Calculated properties

Crystal & Symmetry & Case & Functional & Remark & Result & observed \\
\hline
ErCuO2 & R-3m & - & r2SCANh & without LO-TO splitting & ω$_{max}$(Γ) 695 cm⁻¹ & - \\
A15 Nb$_{3}$Ga & - & - & the RPA on the rivals' mixture (on r2SCAN's orbitals) & - & energy above the mixture of competing phases (RPA) 54 meV atom⁻¹ & - \\
PbSc$_{4}$Te$_{3}$ & I4/mmm, No. 139 & - & the Boltzmann equation for a metal (on r2SCAN's electron-phonon coupling, with PBEsol's spin-orbit correction) & - & electron λ$_{mfp}$ (300 K, r2SCAN, any SOC correction applied) 5.2 nm; ρ$_{ph}$(300 K) from r2SCAN with any SOC correction 37.05 μΩ-cm; r2SCAN resistivity of a square wire of width 8 nm at room temperature, including any spin-orbit correction 49.4 μΩ-cm; τ$_{Drude}$ (300 K, r2SCAN, SOC-corrected where applicable) 9.3 fs; ρ$_{max}$/ρ$_{min}$ over crystal directions 1.07; phonon-limited resistivity along the most conductive direction at room temperature 35.43 μΩ-cm & - \\
Cs$_{2}$ZnSnTe$_{4}$ & I-42m, No. 121 & - & r2SCAN+rVV10 & - & magnetic moment 0.00 μ_B/atom & - \\
SrNiIn$_{4}$ & Cmcm, No. 63 & - & DFT (r2SCAN) & - & product λ⟨ω²⟩ of EPC constant and mean square phonon frequency 49.3 meV²; α²F-weighted log-average phonon energy from r2SCAN, including any correction for SOC 9.9 meV & - \\
CdZn3Se4 & P-43m & - & HSEsol & - & electronic contribution to the dielectric constant 6.20; lowest zone-center optical phonon frequency 57 cm⁻¹; highest optical phonon frequency for q → 0 including the nonanalytic term 246 cm⁻¹ & - \\
orthorhombic CaTiO$_{3}$ & - & - & DFT (r2SCAN) & - & V/N 11.1 Å3/atom & volume 11.18 Å³/atom (diffraction) \\
defect chalcopyrite CdGa$_{2}$Te$_{4}$ & - & - & at 0 K, r2SCAN & - & largest linear electro-optic coefficient at constant strain 6.77 pm/V; max. n³r^S/ε (ε parallel to the field) 14.83 pm/V; clamped n³r along the optimal direction 168.6 pm/V & - \\
Sr$_{2}$Ga$_{2}$O$_{5}$ & Pbca, No. 61 & - & hybrid DFT (HSE06) & - & calculated band gap 4.82 eV & - \\
AgVOF4 & P21/c & - & hybrid DFT (HSE06) & - & calculated smallest direct gap 3.35 eV & - \\
ThCr2Si2-type SmCo2P2 & - & (0 0 1) face & DFT (r2SCAN) & - & workfunction 2.30 eV & - \\
Ca$_{3}$CdO$_{4}$ & Cmmm, No. 65 & - & r2SCANh & without LO-TO splitting & ω$_{max}$(Γ) 490 cm⁻¹ & - \\